Calculated properties

Compound, Symmetry, System, Method, Remark, Result, experiment
Au3Ag2Sn, C2/m, under biaxial strain of +2.4% in the (001) plane, LDA, -, "density of states within about 0.2 eV of the Fermi level 0.266 states/eV per atom; mean in-plane stress, positive in tension 4.396 GPa", -
La2ScAlO6, P4/mmm, at 3 GPa, SevenNet-0 (machine-learned potential), -, volume 12.1 Å³/atom, -
B2 HfRu, -, -, LDA, -, volume 16.1 Å³/atom, volume = 16.77 Å³/atom (diffraction)
In3Ge2, C2/m, in the In3Sn2 lattice, PBE, -, density of states within about 0.2 eV of the Fermi level 0.489 states/eV per atom, -
KTiPBr2, P-6m2, -, PBEsol, -, bulk modulus 41 GPa, -
TiTa2Nb2Ru5, P4/mmm, under biaxial strain of +3% in the (001) plane, r2SCAN, -, lattice constant a 3.155 Å; lattice constant c 15.87 Å; density 11.57 g/cm³; mean distance to the nearest neighbour 2.713 Å; shortest distance from Ru to its first shell of neighbours 2.696 Å; longest distance from Ru to its first shell of neighbours 3.155 Å, -
Pb3Ti2SnO9, Cm, -, r²SCAN+rVV10, doubtful: it includes the strain energy of another functional's geometry, formation energy -2.32 eV/atom, -
fcc Al, -, -, PBE, -, volume 16.5 Å³/atom, volume = 16.41 Å³/atom (diffraction)
ordered Sc0.6Al0.4N, C2/m, -, LDA, -, hole mass (harmonic mean over directions) 0.423 m_e, -
HfTiO4, C2/m, -, r²SCAN+D3(BJ)-ATM, -, volume 12.7 Å³/atom, -
GeTaCSn, P3m1, -, PET-OMAD-S (machine-learned potential), -, volume 18.0 Å³/atom, -
ordered W0.5Mo0.5Se2, Pmma, under biaxial strain of +1% in the (100) plane, GFN1-xTB (tight binding), -, calculated smallest direct gap 1.411 eV, "unstrained W0.5Mo0.5Se2 (alloy, P63/mmc): smallest direct gap = 1.56 eV (optical absorption at room temperature)"
anatase TiO2, -, -, r2SCAN, -, volume 11.5 Å³/atom, "volume = 11.35 Å³/atom (298 K, diffraction)"
NaLiO, F-43m, -, PBE, -, formation energy -1.37 eV/atom, -
CuAlCr2Se6, R3, -, HSE06, -, largest spin moment on one atom 3.090 μB, -
AgNiPCl, R3m, in the AgNiPBr lattice, PBEsol, "doubtful: the average over energy may be far from the value at the Fermi level itself, and can even change the other way", density of states within about 0.2 eV of the Fermi level 0.638 states/eV per atom, -
L1₁-ordered PtCu, -, -, WC, -, density of states within about 0.2 eV of the Fermi level 0.419 states/eV per atom; mean Fermi velocity 7.483 10⁵ m/s, -
LiScCoH5, P4/nmm, -, TPSS, doubtful: the gap is so narrow that the bands may be inverted, mean electron effective mass 0.47 m_e, -
NiSi, P63/mmc, started as NiAs type, PBE, -, formation energy -0.40 eV/atom, NiSi (Pnma): formation enthalpy = -89.6 kJ/mol (298 K)
SnO2, P6_3mc, under biaxial strain of +3% in the (0001) plane, PBE+D3(BJ), -, lowest optical phonon at the zone centre (negative if imaginary) 51.32 cm⁻¹, -
ordered W0.5Mo0.5S0.5Te1.5, P3m1, uniaxially strained by +2.4% along [1-100], rev-vdW-DF2, without LO-TO splitting, highest zone-center phonon frequency 344 cm-1, -
ordered GaP0.25As0.75, Amm2, under biaxial strain of +1.5% in the (001) plane, PBEsol, -, lowest optical phonon at the zone centre (negative if imaginary) 61.45 cm⁻¹, -
BiSbTe3, R3m, uniaxially strained by +1.5% along [1-100], PET-OMat-S+D3(BJ) (machine-learned potential), -, volume 33.0 Å³/atom, -
stishovite (SiO2), -, +2.25% [001]/[110] shear strain, LDA, -, mean electron effective mass 0.46 m_e, "SiO2 (amorphous): electron mass = 0.5 m_e (film, tunnelling effective mass, thermally grown thin oxide, Fowler-Nordheim tunnelling)"